First-principles data

According to PBEsol, NaLiFe2F6 in Amm2 (+2% uniaxial strain along [001], other dimensions held) has a magnetic moment of 0.80 μB per atom.

At the LDA level, FeCo2Ni in P4mm shows a magnetic moment of 1.57 μB per atom.

At the revPBE level, ZrFePd in Imma shows a magnetic moment of 0.53 μB per atom.

Measurements on MnAs (phase not stated) find a saturation moment per atom of 1.7 μB (extrapolated to 50 at.% As and 0 K). According to r²SCAN, MnAs in Pnma (remark: doubtful: this method may have relaxed the cell to another structure than the given one) has a magnetic moment of 1.83 μB per atom.

According to LDA, Co2Ag3Cu in P2/m (+2.25% shear strain between [100] and [010]) has a magnetic moment of 0.59 μB per atom.

At the PBE+U level, Eu4MgSi2N6 in Fddd shows a magnetic moment of 2.15 μB per atom.

In the lab, LaFeO3 (orthorhombic perovskite, Pnma) shows a saturation moment per atom of 0.0088 μB (single crystal, in a saturating field, weak ferromagnetic moment of canted antiferromagnet). According to PW91+U, lanthanum orthoferrite in P3m1 has a magnetic moment of 1.00 μB per atom.

At the LDA level, Hf3VCN3 in Amm2 shows a magnetic moment of 0.03 μB per atom.

At the PBEsol level, NiRu2Co in P-6m2 (on the lattice of MoRu2Co) shows a magnetic moment of 0.21 μB per atom.

In the lab, H4CoO2Cl2 (C2/m) shows a saturation moment per atom of 0.3333 μB (in a saturating field, 4 K, magnetization). According to PBE, H4CoO2Cl2 in Immm has a magnetic moment of 0.33 μB per atom.

According to PBEsol, W2TiReS8 in P3m1 has a magnetic moment of 0.02 μB per atom.

According to PBEsol, MnCoGeSi in P2_1 (+1% biaxial strain in the (001) plane) has a magnetic moment of 0.42 μB per atom.

At the vdW-DF2 level, Mo3ReS4Se4 in P3m1 (-1.5% biaxial strain in the (0001) plane) shows a magnetic moment of 0.03 μB per atom.

According to PBEsol+U, TiVO4 in Cm has a magnetic moment of 0.17 μB per atom.

According to LAK, HfVTi2O8 in Cmm2 (+1% biaxial strain in the (100) plane) has a magnetic moment of 0.08 μB per atom.

According to HSE06, MnCl2 in C2/m (-3.6% biaxial strain in the (001) plane) has a magnetic moment of 0.00 μB per atom.